DFT results

At the PET-OMat-S (machine-learned potential) level, IrGe in P63/mmc shows a volume of 17 Å³ per atom. Experiment gives IrGe (Pnma) a volume of 15.37 Å³/atom (diffraction). According to PBEsol+DMFT, TiTcPdAl in F-43m has a largest lasting moment of a d shell in the paramagnet of 0.062 μB and a largest instantaneous moment of a d shell of 1.595 μB. According to LAK, NiAs-type aluminum arsenide in P63/mmc has a density of states within about 0.4 eV of the Fermi level of 0.163 states/eV per atom. According to LDA, purple plague (AuAl2) (remark: doubtful: it includes the strain energy of another functional's geometry) has a formation energy of -0.4 eV per atom. When it is measured, the formation enthalpy is -30.2 kcal/mol, or -0.437 eV/atom (298 K). According to HSE06, Sr2CoGe in R3m (remark: doubtful: it includes the strain energy of another functional's geometry) has a formation energy of 0.0 eV per atom. According to r2SCAN, WMoRuRh in P4/mmm (4 + 4 superlattice) has a density of states within about 0.4 eV of the Fermi level of 0.758 states/eV per atom. According to r2SCAN, TaNbMo6 in P4/mmm (2 + 2 superlattice) has a volume of 16 Å³ per atom. According to r2SCAN, Heusler TaCo2Al has a magnetic moment of 0.5 μB per atom. When TaCo2Al (Fm-3m) is measured, the saturation moment per atom is 0.375 μB (L2_1). According to r2SCAN, MnFeB in P4/mbm (1 + 1 superlattice) has a density of states within about 0.4 eV of the Fermi level of 0.751 states/eV per atom, a spin polarisation near the Fermi level of 14.31 % and a largest spin moment on one atom of 2.219 μB. At the PBEsol level, ordered Ta2Mo0.5W0.5Fe in P4/mmm (1 + 1 superlattice) shows a density of states within about 0.4 eV of the Fermi level of 0.726 states/eV per atom, a spin polarisation near the Fermi level of 16.65 %, a largest spin moment on one atom of 0.877 μB, an orbital moment of the most magnetic element of 0.057 μB, a shear modulus (Hill average) of 83.36 GPa and a Young's modulus (Hill average) of 224.4 GPa. At the PBEsol level, tetragonal YC2 in I4/mmm shows a volume of 13 Å³ per atom. In experiments on YC2 (I4/mmm), the volume is 13.95 Å³/atom (diffraction). At the r2SCAN level, ordered Rb0.5K0.5NbO3 in Amm2 (2 + 2 superlattice) shows a volume of 13 Å³ per atom. At the r2SCAN level, Pt2Rh2CuAl3 in Pmmm (3 + 3 superlattice) shows a calculated band gap of 0.0 eV. According to PBEsol, OsMnSn4 in I422 has a density of states within about 0.4 eV of the Fermi level of 0.511 states/eV per atom, a spin polarisation near the Fermi level of -23.07 % and a largest spin moment on one atom of 2.659 μB. At the PBEsol level, ZrTiGe in P4/nmm shows a density of states within about 0.4 eV of the Fermi level of 0.820 states/eV per atom. According to r2SCAN, potassium thiogallate in C2 has a hole mass (harmonic mean over directions) of 1.921 m_e. At the HSE06 level, VW2Si3C6 in P3m1 (remark: doubtful: it includes the strain energy of another functional's geometry) shows a formation energy of 0.2 eV per atom. At the r2SCAN-L level, HfTiNi3CuGa2 in P3m1 (1 + 1 superlattice) (remark: doubtful: it includes the strain energy of another functional's geometry) shows a formation energy of -0.5 eV per atom. According to HSE06, HfNiAuSi2 in I-4m2 has a density of states within about 0.4 eV of the Fermi level of 0.247 states/eV per atom and a highest zone-centre vibration of the computed cell of 553.4 cm⁻¹. According to TASK, PdRhAl4 in P4/mmm (1 + 1 superlattice) has a calculated band gap of 0.0 eV. At the vdW-DF3-opt1 level, AuAg in R-3m shows a formation energy of -0.1 eV per atom. Experimentally, Ag0.5Au0.5 (alloy, Fm-3m) has a formation enthalpy of -0.95 kcal/mol (solid solution). According to r2SCAN, Nb2IrPtSi2 in Pmc21 (1 + 1 superlattice) has a mean distance from Ir to its 4 nearest neighbours of 2.415 Å. According to HISS, 2H-silver has a volume of 18 Å³ per atom. As measured, it has a volume of 17.81 Å³/atom (diffraction). At the optB88-vdW level, YbPdSb in F-43m shows a density of states within about 0.4 eV of the Fermi level of 0.732 states/eV per atom. According to PBEsol, FePtCo2Mn4Pd4 in P1 (2 + 2 superlattice) (remark: not the ground state) has a volume of 13 Å³ per atom. According to MACE-MPA-0 (machine-learned potential), CeSnO4 in P4/mmm (1 + 1 superlattice) has a volume of 13 Å³ per atom. According to r2SCAN, CsKAgF5 in Pmmm (1 + 1 superlattice) has a density of 3.902 g/cm³, a mean distance to the nearest neighbour of 2.280 Å, a lattice constant a of 4.351 Å, a lattice constant b of 5.741 Å, a lattice constant c of 6.386 Å and a mean distance from Cs to its 10 nearest neighbours of 3.171 Å. According to MACE-MPA-0 (machine-learned potential), BaLi2O2 in I41/amd has an elastic constant C44 of 26.33 GPa, a highest zone-centre vibration of the computed cell of 734.2 cm⁻¹, a Poisson's ratio (Hill average) of 0.297, a longitudinal speed of sound in a polycrystal of 4.928 km/s, a transverse speed of sound in a polycrystal of 2.649 km/s and an elastic Debye temperature of 347.4 K. At the PBEsol level, zincblende Si0.5Ge0.5 in F-43m shows a shear modulus (Hill average) of 57.52 GPa, a Young's modulus (Hill average) of 139.7 GPa, an elastic constant C11 of 138.7 GPa, an elastic constant C12 of 52.78 GPa, an elastic constant C44 of 69.94 GPa and a Poisson's ratio (Hill average) of 0.214. According to r2SCAN, InGa2AsPSb in Pmm2 (1 + 1 superlattice) has a density of 5.226 g/cm³, a mean distance to the nearest neighbour of 2.481 Å, a lattice constant a of 4.142 Å, a lattice constant b of 12.57 Å, a lattice constant c of 5.884 Å and a mean distance from As to its 4 nearest neighbours of 2.516 Å. According to PBEsol, NbCo4Cu in F-43m has a formation energy of -0.1 eV per atom. According to PBEsol, Ag6InSn in Cmme (2 + 2 superlattice) has a formation energy of 0.0 eV per atom.